Computed values

DFT (r2SCAN) gives ordered Mg0.2Cd0.4Hg0.4Se in I-4m2, tetragonal (-3.6% uniaxial strain along [110]) a softest optical mode frequency at q = 0 (negative if unstable) of 13.57 1/cm. r2SCAN+SOC gives Li1 Mg2 in C2/c, monoclinic a calculated energy band gap of 0.0 eV. rVV10 predicts that Ag1 Cl6 Cs2 Ga1 in Fm-3m, cubic has a calculated direct band gap of 0.661 eV. DFT (PBEsol) predicts that AgHgPTe4 in Pc (remark: without LO-TO splitting) has a maximum zone-center phonon frequency (no LO-TO splitting) of 324 1/cm. DFT (r2SCAN) gives Ga4P2AsSb in P3m1 (-2% uniaxial strain along [1-100]) an avg. transverse strain εT of 0.449 %. PET-OMAD-S (machine-learned potential) gives Ag1 Ba1 Ge3 in I4mm, tetragonal a B0 of 60 GPa. rev-vdW-DF2 predicts that Mg2SeBr2 in P-3m1 has a mean atomic volume of 24 Å³/atom. PBEsol+DMFT predicts that ordered W0.5Mo0.5Se1.5Te0.5 in P3m1, trigonal has a highest long-lived on-site d-electron moment in the paramagnetic (PM) phase of 0.000 Bohr magnetons and a maximum instantaneous local moment of a d shell of 1.768 Bohr magnetons. GW (G0W0@PBEsol) predicts that barium metastannate in Cmcm, orthorhombic has a calculated direct band gap of 3.459 eV. When BaSnO3 (cubic perovskite, Pm-3m) is measured, the smallest direct gap is 3.57 eV (single crystal, 300 K, STEM-EELS). DFT (PBEsol) gives B1 Ca1 O3 in P1, triclinic a mean atomic volume of 12 Å³/atom. DFT (PBEsol) gives Ga1 Li1 Ni1 Sr1 in R3m, rhombohedral a DOS within ~0.2 eV of EF of 0.676 states/eV per atom and a mean Fermi velocity ⟨vF⟩ of 3.900 10⁵ m/s. DFT (r2SCAN) gives Cl4 Cs1 O1 Ta1 in C2, monoclinic an E_form of -2.1 eV atom⁻¹. DFT (PBEsol) predicts that Mo1 Pt1 in P4/mmm, tetragonal has an E_form of -0.3 eV atom⁻¹. Stillinger-Weber (force field) predicts that Zn3S2Te in Imm2 has a mean atomic volume of 23 Å³/atom. DFT (PBEsol) predicts that AgCu2VSe4 in P-42m has an elastic-constant Debye temperature TD of 210.1 K. DFT (PBEsol) gives Mg1 Pb1 Se3 Zn1 in P3m1, trigonal (on the lattice of MgHgZnSe3) (remark: without LO-TO splitting) a maximum zone-center phonon frequency (no LO-TO splitting) of 320 1/cm.